Compound & Symmetry & System & Functional & Remark & V/N [A^3/atom] & lab value \\
\hline
orthorhombic CoWP (cobalt tungsten phosphide) & No. 62 & ε_[010] = +2%, uniaxial & DFT (PBEsol) & - & 12 & - \\
hexagonal InBN2 & No. 187 & - & DFT (LDA) & - & 14 & - \\
ε-FeSi & P213 & +2.4% uniaxial strain along [001] & CHGNet 0.3.0 (machine-learned potential) & - & 11 & - \\
AlN (aluminum nitride) & - & ε_[1-100] = +0.5%, uniaxial & MEAM (force field) & - & 10 & unstrained AlN (P63mc): volume = 10.43 Å³/atom (diffraction) \\
BaMnGe2O7 & Cmcm & - & PBE+U & - & 15 & - \\
tetragonal K2HI & No. 123 & under 1 GPa & DFT (PBEsol) & - & 28 & - \\
orthorhombic LiAg3O2 (lithium silver oxide) & No. 72 & +1.5% equibiaxial strain in (001) & DFT (PBEsol) & - & 14 & unstrained LiAg3O2 (Ibam): volume = 14.10 Å³/atom (diffraction) \\
AuTe2I & Pmma & - & DFT (PBEsol) & - & 30 & volume = 30.24 Å³/atom (diffraction) \\
rhombohedral Ga2CS & No. 160 & - & SevenNet-l3i5+D3(BJ) (machine-learned potential) & - & 16 & - \\
zeta′-Au5Sn & - & ε_[11-20] = +1%, uniaxial & MACE-MPA-0 (machine-learned potential) & - & 19 & unstrained Au5Sn (R32): volume = 17.88 Å³/atom (diffraction) \\
Sn5S3Se7 & P3m1 & +1.5% biaxial strain in the (0001) plane & rev-vdW-DF2 & - & 26 & - \\
rhombohedral CaFe2HfO6 (calcium iron hafnium oxide) & No. 155 & - & MACE-MPA-0 (machine-learned potential) & - & 11 & - \\
rhombohedral ordered ScTe0.5Se0.5 & No. 166 & - & optB88-vdW & - & 23 & - \\
tetragonal ordered Si0.5Ge0.5O2 & No. 109 & - & MACE-MPA-0 (machine-learned potential) & - & 9 & - \\
tetragonal ordered Ba0.5Sr0.5ZrO3 & No. 123 & ε_[001] = +1.6%, uniaxial & DFT (r2SCAN) & - & 15 & - \\
rhombohedral GaFeO3 (gallium iron oxide) & No. 155 & -2.4% equibiaxial strain in (11-20) & DFT (PBE) & not the ground state & 10 & - \\
alpha-Fe2O3 & No. 167 & AFM, alternating (10-10) planes & vdW-DF-cx & - & 10 & Fe2O3 (R-3c): volume = 10.06 Å³/atom (diffraction) \\
Ba2ZrTiO6 & Fm-3m & at 15 GPa & DFT (LDA) & - & 12 & - \\
Cd2AsPTe6 & Cm & +1.5% uniaxial strain along [010] & rev-vdW-DF2 & - & 33 & - \\
Sn5STe4 & I4/mmm & - & PET-OMat-S (machine-learned potential) & - & 31 & - \\
HfSi4CGe4 & R3m & - & DFT (PBE) & - & 20 & - \\
rhombohedral ordered InP0.5Sb0.5 & No. 160 & +2% equibiaxial strain in (0001) & DFT (PBE) & - & 32 & - \\
cubic Lu4Bi3P (lutetium bismuth phosphide) & No. 221 & - & DFT (PBEsol) & - & 27 & - \\
hexagonal ordered CuIn0.5Ga0.5O2 & No. 187 & ε_[0001] = +1.5%, uniaxial & BLYP+D3(BJ) & - & 13 & - \\